Bi2 O5 S1 (I41/a) was studied in r2SCAN+rVV10, where its volume equals 17.2 Å³/atom.
S6 Sc2 Sr1 Ti1 (P-3m1) was studied in r²SCAN, where its volume equals 22.9 Å³/atom.
Within r²SCAN, MgSe (I4/mcm) is found to have a volume of 27.5 Å³/atom.
Within r²SCAN, Cr8 La1 Si8 Th3 (P4/mmm) is found to have a volume of 18.1 Å³/atom.
Within r²SCAN, Co1 In1 Pd1 Zr1 (F-43m) is found to have a volume of 16.9 Å³/atom.
B1 Cr2 In1 S6 (C2/m) was studied in r2SCAN+rVV10, where its volume equals 18.8 Å³/atom.
Within r²SCAN, Mo1 O5 Zn3 (P3) is found to have a volume of 11.6 Å³/atom.
Within r2SCAN+U, Cr2 Cu2 Ge1 O6 (C2/m) is found to have a volume of 11.7 Å³/atom.
Within r²SCAN, Co1 N5 Ti2 Y2 (C2/m) is found to have a volume of 12.6 Å³/atom.
Within r²SCAN, YS2 (P21/c) is found to have a volume of 23.1 Å³/atom.
Within r²SCAN, AgCuPdO2 (C2/m) is found to have a volume of 12.9 Å³/atom.
Within r²SCAN, Be3N2 (Pmma) is found to have a volume of 6.7 Å³/atom. Experimentally, Be3N2 (Ia-3) has a volume of 6.75 Å³/atom (diffraction).
NiIr2O5 (Cm) was studied in r2SCAN+U, where its volume equals 10.3 Å³/atom.
antiperovskite FeCo3N was studied in r²SCAN, where its volume equals 10.3 Å³/atom.
Within r²SCAN, Ba1 Te6 W1 Y2 (P21/m) is found to have a volume of 35.4 Å³/atom.
Within r2SCAN+U, Bi1 Fe4 La1 O9 (Pmc21) is found to have a volume of 13.6 Å³/atom.